Simulation summary

Within LDA, triclinic TiBrCl$_{3}$ in P1 (remark: doubtful) is found to have a reciprocal of the direction-averaged inverse hole effective mass of 1.384 mₑ. monoclinic Sb$_{4}$SeTe$_{5}$ in Cm was studied in PBE (remark: doubtful: the gap is so narrow that the bands may be inverted), where its reciprocal of the direction-averaged inverse hole effective mass equals 0.251 mₑ. Within PBE, hexagonal Hf$_{2}$N$_{2}$S in P6$_{3}$/mmc is found to have a reciprocal of the direction-averaged inverse hole effective mass of 0.433 mₑ, a shear modulus (VRH average) of 73.44 GPa, an E$_{Hill}$ of 192.7 GPa, a stiffness matrix element C11 of 283.2 GPa and a stiffness matrix element C12 of 158.3 GPa. orthorhombic SrSiN$_{2}$ in Cmce was studied in PBEsol, where its reciprocal of the direction-averaged inverse hole effective mass equals 0.873 mₑ. Within PBEsol, monoclinic ScInAl$_{2}$N$_{4}$ in P2/m (remark: doubtful) is found to have a reciprocal of the direction-averaged inverse hole effective mass of 0.541 mₑ. Within RPBE+D3, cubic CdS in F$\bar{4}$3m is found to have a reciprocal of the direction-averaged inverse hole effective mass of 0.325 mₑ. Experiment gives CdS (wurtzite, zincblende) a hole mass of 0.8 m_e (300 K). Within PBEsol, In3Al2GaP3As3 in Cm is found to have a reciprocal of the direction-averaged inverse hole effective mass of 0.127 mₑ, a shear modulus (VRH average) of 34.88 GPa, an E$_{Hill}$ of 89.33 GPa, a highest Gamma-point phonon wavenumber of the calculated cell of 372.0 cm^-1 and a mixing enthalpy with respect to R3m InAlPAs and R3m InGaPAs of 0.942 meV/atom. A sheet of Hf3S4Se2 in Cm (2 layers) was studied in PBE+D3(BJ), where its reciprocal of the direction-averaged inverse hole effective mass equals 0.215 mₑ. Within optB88-vdW, 3R-WS2 in R3m is found to have a reciprocal of the direction-averaged inverse hole effective mass of 0.668 mₑ. In the lab, WS2 (single layer, P63/mmc) shows a hole mass of 0.4 m_e (monolayer, film, 110 K, ARPES). monoclinic BaSrCa$_{2}$F$_{8}$ in P2/m was studied in PBE (remark: doubtful), where its reciprocal of the direction-averaged inverse hole effective mass equals 3.528 mₑ. monoclinic Al$_{3}$GaN$_{4}$ in Cm was studied in r2SCAN, where its reciprocal of the direction-averaged inverse hole effective mass equals 0.683 mₑ and its highest Gamma-point phonon wavenumber of the calculated cell equals 732.5 cm^-1. Within rev-vdW-DF2, a sheet of alpha-SnSe in Pnma (2 layers) is found to have a reciprocal of the direction-averaged inverse hole effective mass of 0.177 mₑ. Within PBE, Rb4MoSe3S in R3m is found to have a reciprocal of the direction-averaged inverse hole effective mass of 2.327 mₑ, a maximum site-projected spin moment of 1.433 μB and a mixing enthalpy with respect to P$\bar{4}$3m Rb$_{4}$MoS$_{4}$ and P$\bar{4}$3m Rb$_{4}$MoSe$_{4}$ of -0.129 meV/atom. monoclinic GaAl$_{3}$B$_{2}$As$_{5}$P in Cm was studied in r²SCAN+rVV10, where its reciprocal of the direction-averaged inverse hole effective mass equals 0.257 mₑ. monoclinic Zn$_{3}$CdTeSe$_{2}$S in Cm was studied in PBEsol, where its reciprocal of the direction-averaged inverse hole effective mass equals 0.220 mₑ and its mixing enthalpy with respect to P$\bar{4}$2m Zn$_{4}$TeSe$_{2}$S and P$\bar{4}$2m Cd$_{4}$TeSe$_{2}$S equals 11.29 meV/atom. Within LDA (VWN), rhombohedral AsI$_{3}$ in R$\bar{3}$ is found to have a reciprocal of the direction-averaged inverse hole effective mass of 0.955 mₑ. orthorhombic ZrHf$_{3}$O$_{8}$ in C222 was studied in LDA+U (remark: doubtful), where its reciprocal of the direction-averaged inverse hole effective mass equals 1.780 mₑ. A 2D sheet of trigonal MgCd$_{2}$Cl$_{6}$ in P$\bar{3}$1m (1 layer) was studied in PBE+D3(BJ) (remark: doubtful), where its reciprocal of the direction-averaged inverse hole effective mass equals 1.508 mₑ. Within r²SCAN+D3(BJ), Br2NbSSe in C2/m is found to have a reciprocal of the direction-averaged inverse hole effective mass of 1.810 mₑ. monoclinic In$_{2}$GaAl$_{3}$P$_{6}$ in Cm was studied in PBE, where its reciprocal of the direction-averaged inverse hole effective mass equals 0.257 mₑ, its shear modulus (VRH average) equals 41.42 GPa, its E$_{Hill}$ equals 104.5 GPa, its highest Gamma-point phonon wavenumber of the calculated cell equals 408.9 cm^-1, its mixing enthalpy with respect to R3m GaAlP$_{2}$ and R3m InAlP$_{2}$ equals -1.228 meV/atom and its ν (Hill average) equals 0.262. vacancy-ordered double perovskite Rb$_{2}$PtI$_{6}$ was studied in PBE (remark: doubtful), where its reciprocal of the direction-averaged inverse hole effective mass equals 0.920 mₑ. rhombohedral La$_{2}$InScO$_{6}$ in R3 was studied in optB88-vdW, where its reciprocal of the direction-averaged inverse hole effective mass equals 1.957 mₑ. rhombohedral Sc$_{2}$AlGaO$_{6}$ in R3 was studied in PBEsol (remark: doubtful), where its reciprocal of the direction-averaged inverse hole effective mass equals 1.067 mₑ. Pb3S2Se in P-3m1 was studied in PBE (remark: doubtful), where its reciprocal of the direction-averaged inverse hole effective mass equals 0.151 mₑ. Within LDA, a 2D sheet of monoclinic In$_{2}$TeSe in Cm (1 layer) (remark: doubtful) is found to have a reciprocal of the direction-averaged inverse hole effective mass of 4.593 mₑ. Within r²SCAN+D3(BJ), a 2D sheet of 2H-WSSe in P6$_{3}$mc (3 layers) is found to have a reciprocal of the direction-averaged inverse hole effective mass of 1.094 mₑ. Within PBEsol, trigonal Cu$_{6}$In$_{3}$ScGa$_{2}$O$_{12}$ in P$\bar{3}$1m is found to have a reciprocal of the direction-averaged inverse hole effective mass of 2.423 mₑ and a mixing enthalpy with respect to P$\bar{3}$m1 Cu$_{2}$InGaO$_{4}$ and P$\bar{3}$m1 Cu$_{2}$InScO$_{4}$ of 7.288 meV/atom. rhombohedral ScInGa$_{2}$O$_{6}$ in R3 was studied in vdW-DF-cx (remark: doubtful), where its reciprocal of the direction-averaged inverse hole effective mass equals 2.041 mₑ. Within PBE+D3(BJ), chalcopyrite CdSnP2 in I-42d (remark: doubtful: the gap is so narrow that the bands may be inverted) is found to have a reciprocal of the direction-averaged inverse hole effective mass of 0.070 mₑ. monoclinic HfZrGeSiO$_{8}$ in Pm was studied in PBEsol, where its reciprocal of the direction-averaged inverse hole effective mass equals 1.800 mₑ. monoclinic InGaScAlO$_{6}$ in Cm was studied in PBE (remark: doubtful), where its reciprocal of the direction-averaged inverse hole effective mass equals 2.801 mₑ. Within PBE, a 2D sheet of monoclinic WMoTe$_{4}$ in C2/m (3 layers) (remark: doubtful) is found to have a reciprocal of the direction-averaged inverse hole effective mass of 1.327 mₑ.